Computed values

HSE06 hybrid DFT gives Au₃BaGe in I4mm a theoretical band gap of 0.00 eV.

HSE06 hybrid DFT gives a (001) film of Rh2Ni3 (about 13 Å thick ({110} on the underlying cubic axes), with Pt for the outermost Ni) a theoretical band gap of 0.00 eV.

HSE06+D3 predicts that Y₂CBrCl in P1 has a theoretical band gap of 1.66 eV.

DFT-LDA gives a sheet of HgTlF6 in P-1 (1 layer) a theoretical band gap of 0.00 eV.

HSE06 hybrid DFT predicts that the (112̄0) surface plane of CuK₄RbSb₂ in R3̄m (d_slab = 11.8 Å) has a theoretical band gap of 0.78 eV.

HSE06 hybrid DFT gives the (110) surface plane of SnIrSe in P2₁/c (d_slab = 8.6 Å) a theoretical band gap of 0.00 eV.

HISS gives the (100) surface plane of Ga₅NAs₄ in Imm2 (d_slab = 5.8 Å) a theoretical band gap of 1.39 eV.

HSE06 hybrid DFT predicts that the (11-20) surface of KZnP in P-6m2 (6.0 Å film) has a theoretical band gap of 1.62 eV.

HSE06 hybrid DFT gives a (0001) film of Ag4Cu (about 11 Å thick ({111} on the underlying cubic axes), with Au for the outermost Ag) a theoretical band gap of 0.00 eV.

HSE06 hybrid DFT predicts that ordered Ga₀.₇₅Al₀.₂₅P₀.₅Sb₀.₃₇₅As₀.₁₂₅ in Cm has a theoretical band gap of 0.92 eV.

HSE06 hybrid DFT predicts that the (112̄0) surface plane of AgPdZr in P6₃/mmc (d_slab = 9.4 Å) has a theoretical band gap of 0.00 eV.

DFT (PBEsol) predicts that the (112̄0) surface plane of V₂Ti₂CN₃ in R3̄m (d_slab = 7.4 Å) has a theoretical band gap of 0.00 eV.

HISS gives Y5ScCu4 in P4/mmm a theoretical band gap of 0.00 eV.

HSE06 hybrid DFT predicts that the (110) surface plane of Al₂NiLu in Cmcm (d_slab = 11.1 Å) has a theoretical band gap of 0.00 eV.

HSEsol predicts that an atomically thin sheet of BiTeSe₄ in P1̄ (thickness of 3 layers) has a theoretical band gap of 0.00 eV.

r2SCAN meta-GGA predicts that Ag₅Cu₃Pd in Imm2 has a theoretical band gap of 0.00 eV.

v2-sregTM predicts that a (010)-oriented film of CaO₃ (thickness: approx. 9 Å) has a theoretical band gap of 2.76 eV.

HSE06 hybrid DFT gives the (100) surface of GaAl4N2P3 in I-4m2 (3.6 Å film) a theoretical band gap of 2.09 eV.

HSE06 hybrid DFT predicts that the (100) surface plane of WU₂ in I4/mmm (d_slab = 6.8 Å) has a theoretical band gap of 0.00 eV.

HISS predicts that Sc₄SbBi₃ in P2/c has a theoretical band gap of 0.00 eV.

HISS gives V₆PdPtSi₂Ge₂ in Pm a theoretical band gap of 0.00 eV.

HSE06 hybrid DFT predicts that the (110) surface plane of Au₄MnY in P4/mmm (d_slab = 7.5 Å) has a theoretical band gap of 0.00 eV.

r2SCAN+D3(BJ)-ATM gives the (101) surface plane of V₅S₄ in I4/m (d_slab = 8.8 Å) a theoretical band gap of 0.00 eV.

DFT-LDA gives the (110) surface of Ti2WNi in P4/mmm (8.8 Å film) a theoretical band gap of 0.00 eV.

HISS predicts that the (110) surface plane of AuV₈ in I4/mmm (d_slab = 6.3 Å) has a theoretical band gap of 0.00 eV.

OFR2 predicts that the (001) surface plane of Ga₄Rh in P4̄2₁c (d_slab = 9.7 Å) has a theoretical band gap of 0.00 eV.

optB88-vdW predicts that an atomically thin sheet of YSiTe₃ in P3̄1m (thickness of 2 layers) has a theoretical band gap of 0.98 eV.

r2SCAN meta-GGA gives In2Ag2Au2BiSb in Amm2 a theoretical band gap of 0.00 eV.

HSE06 hybrid DFT gives a (100) film of Li5CuO4 (about 10 Å thick (on the ordered crystal's own axes), with Na for the outermost Li) a theoretical band gap of 2.10 eV.

HISS predicts that the (101) surface plane of FeMn₂B₂ in P4/mbm (d_slab = 6.4 Å) has a theoretical band gap of 0.00 eV.

HSE06+D3(BJ) predicts that an atomically thin sheet of GaS (gallium(II) sulfide) in C2/m (thickness of 3 layers) has a theoretical band gap of 2.90 eV. As measured, GaS (2H hexagonal, P63/mmc) has a band gap of 2.7 eV (few layers, 5 layers, spectroscopic imaging ellipsometry).

HSE06 hybrid DFT gives SnPb₂S₃ in Immm a theoretical band gap of 0.40 eV.